* GaAl₅P₃Sb₃ [Cm, No. 8]: DFT (LDA) ΔEf -0.26 eV atom⁻¹
* Ti4SiPd [P-6m2]: DFT-PBE average volume per atom 15.9 A^3/atom
* WMoS₄, two-dimensional (2D) nanosheet, biaxial in-plane strain ε = -0.5%: GFN1-xTB (tight binding) (remark: without LO-TO splitting) maximum zone-center phonon frequency (no LO-TO splitting) 436 cm-1
* Au3Ag3In2 [Pmm2]: PET-MAD-S 1.6 (machine-learned potential) (remark: without LO-TO splitting) maximum zone-center phonon frequency (no LO-TO splitting) 173 cm-1
* SrNiO₂ [Cmcm, No. 63], ferromagnetic (100) sheets with alternating magnetization: DFT-PBEsol DOS within ~0.4 eV of EF 0.404 states/eV per atom, maximum site-projected spin moment 0.394 Bohr magnetons, total energy minus that of the run with ferromagnetic starting moments 2.55 meV per Ni atom
* Chevrel-phase LiMo₆Se₈, -4.5% equibiaxial strain in (0001), other strain components zero: DFT-PBEsol mean nearest-neighbor separation 2.500 angstrom, shortest Se nearest-neighbour distance 2.499 angstrom, maximum first-shell bond length around selenium 2.588 angstrom
* WN [P6₃/mmc, No. 194], under uniaxial strain of +2.25% in the [11̄00] direction, other dimensions fixed: optB88-vdW DOS within ~0.2 eV of EF 0.337 states/eV per atom
* AgCrTe₂ [R3m, No. 160]: DFT (LDA) lowest q = 0 optical phonon frequency ν_opt (minus sign if imaginary) 65.99 cm-1
* MgLaLuO4 [I4mm]: MS2 electron band mass 0.53 m₀
* LaB₆ [Pm3̄m, No. 221], -3% equibiaxial strain in (111), other strain components zero: PET-MAD-S 1.6 (machine-learned potential) energy difference ΔE with respect to the unstrained lattice 18.26 meV/atom, average in-plane normal stress (+ tensile, − compressive) -10.07 GPa
* Sc₂Ge₂O₅ [P3̄m1, No. 164]: rVV10 a 3.283 angstrom, c-axis length 12.85 angstrom, mass per unit volume 4.362 g/cm^3, mean nearest-neighbor separation 2.220 angstrom
* PtMoTe₄ [P6̄m2, No. 187], (0001) biaxial strain, ε = +1%: rev-vdW-DF2 average volume per atom 25.7 A^3/atom
* cubic perovskite PbSnO₃: optB88-vdW calculated min. direct gap 1.578 eV [experiment: PbSnO3 (Fd-3m): band gap 2.8 eV (powder, UV-vis diffuse reflectance)]
* FeMn2Ni [P4/mmm], on the lattice of FePt2Ni: DFT (LDA) (remark: doubtful) magnetization M 1.35 μ_B/atom
* HfZrGe₂O₈ [I4̄, No. 82], (100) biaxial strain, ε = +0.75%: DFT-PBE calculated min. direct gap 4.144 eV
* ZrTa3C4 [R-3m]: DFT-r2SCAN ΔEf -0.85 eV atom⁻¹
* Ba2AlVO6 [Pmm2], on the lattice of Ba2FeVO6: DFT-r2SCAN calculated min. direct gap 1.317 eV
* KLiBi2O6 [R32], on the lattice of KLiNb2O6: HSE06@PBE calculated bandgap energy 1.43 eV
* Sr₄PdPb [Pmn2₁, No. 31], -2.4% strain applied along the [010] axis: PET-MAD-S 1.6 (machine-learned potential) average volume per atom 35.5 A^3/atom
* Sc₂Hf₃C₄B [R3m, No. 160]: DFT-PBEsol mass per unit volume 8.970 g/cm^3, mean nearest-neighbor separation 2.294 angstrom, a 3.265 angstrom, c-axis length 41.16 angstrom, mean bond length between the B site and its 6 nearest neighbours 2.452 angstrom
* Ga₄P₃As [Amm2, No. 38]: DFT-PBEsol (remark: doubtful: it includes the strain energy of another functional's geometry) ΔEf -0.37 eV atom⁻¹
* Sr₂MgWO₆ [I4/m, No. 87]: DFT-r2SCAN average volume per atom 12.4 A^3/atom
* Cd₇S₆Se [R3m, No. 160], -1.5% equibiaxial strain in (0001), other strain components zero: DFT-PBE calculated bandgap energy 0.69 eV
* Mn₂AlSb [P2₁, No. 4]: DFT-PBE DOS within ~0.2 eV of EF 0.511 states/eV per atom, spin polarization around the Fermi energy -42.50 %, maximum site-projected spin moment 2.346 Bohr magnetons